DFT (PBEsol) gives Sc2GaAlO6 (#187) (+1.5% (10-10) biaxial strain) a ΔE vs. the undeformed cell of 4.286 meV atom⁻¹ and a mean biaxial stress (tension positive) of 4.488 GPa. vdW-DF2 gives Li4SiGeO6 (#8) (uniaxially strained by +2.4% along [001], zero transverse strain) a CBM effective mass of 0.64 mₑ. MACE-MPA-0 (machine-learned potential) predicts that NiCr2Se4 (#227) (uniaxially strained by -0.75% along [001]) has a ΔE vs. the undeformed cell of 0.242 meV atom⁻¹ and a uniaxial stress (+ tensile, − compressive) of -0.526 GPa. DFT (PBE) gives Hf5ZrN6 (P2/m) (-1% biaxial strain in the (001) plane) a density of states N(E) averaged over approximately EF ± 0.4 eV of 0.275 states/eV per atom. r2SCAN meta-GGA predicts that Ge3Si5 (#6) has a cell volume per atom of 21 Å³/atom. r²SCAN+rVV10 predicts that Bi4S3Te3 (C2/m) (remark: doubtful: the gap is so narrow that the bands may be crossed or inverted) has a calculated electronic band gap of 0.1 eV. Measurements on Bi2Te1.5S1.5 (alloy, R-3m) find a band gap of 0.2 eV (ARPES at 10-80 K). DFT-LDA gives Ga3Al3P4As2 (#25) a formation energy from the elements of -0.5 eV/atom. DFT (PBEsol) gives HfZrTi2O8 (Pm) (-2% uniaxial strain along [001]) (remark: doubtful) a hole eff. mass (directional harmonic avg.) of 2.574 mₑ. PBE0 predicts that Ba2ZrTiO6 (#99) has a calculated Eg (direct) of 4.698 eV. PET-OMat-S (machine-learned potential) gives HfZr5N6 (P-6m2) (-2.4% biaxial strain in the (11-20) plane) a ΔE vs. the undeformed cell of 23.21 meV atom⁻¹ and a mean biaxial stress (tension positive) of -13.11 GPa. PBE+D3(BJ) predicts that In4Se3S (#156) (remark: without LO-TO splitting) has a highest-frequency Γ mode without LO–TO splitting of 262 cm^-1. DFT (PBE) predicts that BaPtCd (#187) has a calculated electronic band gap of 0.0 eV. MACE-MPA-0 (machine-learned potential) predicts that TiNbSi4 (#38) has a cell volume per atom of 15 Å³/atom. RPBE predicts that Sn2Ge2C (#8) (remark: doubtful) has a density of states N(E) averaged over approximately EF ± 0.2 eV of 0.097 states/eV per atom. vdW-DF gives cubic calcium hafnium oxide a CBM effective mass of 0.54 mₑ. PET-OMat-S (machine-learned potential) predicts that In3GaO6 (R3) (+1.5% biaxial strain in the (0001) plane) has a ΔE vs. the undeformed cell of 5.368 meV atom⁻¹ and a mean biaxial stress (tension positive) of 4.593 GPa. DFT (PBE) gives KSrZrBiO6 (F-43m) a cell volume per atom of 15 Å³/atom. DFT (PBEsol) predicts that TiSi2C2Sn (#156) (pressure: 4 GPa) has a ΔV/V of -2.623 %. rSCAN predicts that HfWGe2Si2 (C2) has a density of states N(E) averaged over approximately EF ± 0.2 eV of 0.191 states/eV per atom. PET-OMAD-S (machine-learned potential) gives tantalum(V) oxide (Ta2O5) (#65) (+1.5% (001) biaxial strain) a ΔE vs. the undeformed cell of 10.49 meV atom⁻¹ and a mean biaxial stress (tension positive) of 7.833 GPa. PBE+D3(BJ) gives Sb2O3 (Pccn) (remark: doubtful: it includes the strain energy of another functional's geometry) a formation energy from the elements of -1.2 eV/atom. Experimentally, Sb2O3 (Pccn) has a formation enthalpy of -709 kJ/mol (α, orthorhombic). PBE+D3 predicts that SrMg2CO (#156) (remark: without LO-TO splitting) has a highest-frequency Γ mode without LO–TO splitting of 497 cm^-1. GFN1-xTB (tight binding) predicts that ZrTi3O8 (#10) (+3% (100) biaxial strain) has a hole eff. mass (directional harmonic avg.) of 0.932 mₑ, a ΔE vs. the undeformed cell of 13.14 meV atom⁻¹ and a mean biaxial stress (tension positive) of 6.996 GPa. DFT (PBE) predicts that MgHg4S5 (#160) has a cell volume per atom of 26 Å³/atom.